Calculated properties

When Hf2O(AsO4)2 (C2/m) (temperature: 300) is calculated with Boltzmann equation in PET-MAD, on a structure that the potential relaxed and DFT didn't, the mean lattice thermal conductivity at 300 K by the Boltzmann equation in a learned potential is 3.65 W/(m K), the lattice thermal conductivity in its best direction at 300 K by the Boltzmann equation in a learned potential is 5.08 W/(m K), the lattice thermal conductivity in its worst direction at 300 K by the Boltzmann equation in a learned potential is 2.18 W/(m K), the ratio of the best direction's lattice thermal conductivity to the worst's at 300 K by the Boltzmann equation in a learned potential is 2.34, the mean lattice thermal conductivity with one isotope of each element at 300 K by the Boltzmann equation in a learned potential is 3.65 W/(m K) and the mean width of the phonons, as a share of their frequency, at 300 K by the Boltzmann equation in a learned potential is 2.66 %.

We ran r2SCAN meta-GGA on La2ON (R-3m) and found that its least plasma energy over polarisations is 5.21 eV, its ratio of the second-greatest to the greatest of the three principal plasma energies is 1, its share of sunlight that a flat surface absorbs is 38 %, its transmittance of daylight through a film 10 nm thick is 95 %, its plasmonic quality −ε1/ε2 at 633 nm is 2.96 and its reflectance at 633 nm is 72 %.

We ran DD-r²SCANH with spin-orbit coupling on In2Te2S (Cc) and found that its excess of the least direct gap over the band gap by DD-r2SCANH is 0.00 eV.

We ran r2SCAN meta-GGA on Sc3AlC4 (Immm) and found that its formation energy is -0.56 eV per atom.

When intermetallic Nb7Rh (R-3m) is calculated with r2SCAN meta-GGA, the volume is 17.4 Å³ per atom.

When gamma-GeTe (Pnma) is calculated with perturbation theory (r²SCAN), the electronic permittivity, as AMSET was given it is 17.8.

When the (01-14) face of intermetallic Ca3Au2Bi (P-3m1) is calculated with r²SCAN+rVV10, the surface energy is 0.71 J/m².

We ran DFT (PBEsol) on Ti3NbIn2N2 (titanium niobium indium nitride) (P3m1) and found that its density is 7.17 g/cm³, its energy above competing phases is 17 meV/atom and its states at Fermi level is 0.58 per eV per atom.

When intermetallic Ca3YPd4 (Pm) is calculated with r2SCAN meta-GGA, the volume is 23.0 Å³ per atom.

We ran HSE06 hybrid DFT on X1-Tm2SiO5 (remark: 4f levels left out) and found that its calculated band gap is 6.51 eV.

We ran r²SCAN+rVV10 on the (20-21) face of intermetallic LiAcBi (P-6m2) and found that its surface energy is 0.87 J/m².

We ran r2SCAN meta-GGA on intermetallic TiW7 (P4/mmm) and found that its volume is 15.8 Å³ per atom.

We ran HSE06 hybrid DFT on ZnAlAsS (R3m) and found that its calculated least direct gap is 2.30 eV.

When α-ZnP2 (P43212) is calculated with Boltzmann equation in r²SCAN, the share of the lattice thermal conductivity that is tunnelling between modes at 300 K by the Boltzmann equation in r2SCAN is 1.08 %, the ratio of the best direction's lattice thermal conductivity to the worst's at 300 K by the Boltzmann equation in r2SCAN is 1.15, the lattice thermal conductivity in its worst direction at 300 K by the Boltzmann equation in r2SCAN is 17.82 W/(m K), the mean width of the phonons, as a share of their frequency, at 300 K by the Boltzmann equation in r2SCAN is 0.75 % and the mean lattice thermal conductivity at 300 K by the Boltzmann equation in r2SCAN is 19.65 W/(m K). Measurements on it find a thermal conductivity of 14 W/(m K) (single crystal, 300 K).

When BaSrZrNbO6 (P4mm) is calculated with r²SCAN, from the Fermi surface, the mean plasma frequency is 2.65 eV.

We ran DFT-LDA on intermetallic MgAl7 (Fm-3m) and found that its bulk modulus is 78 GPa.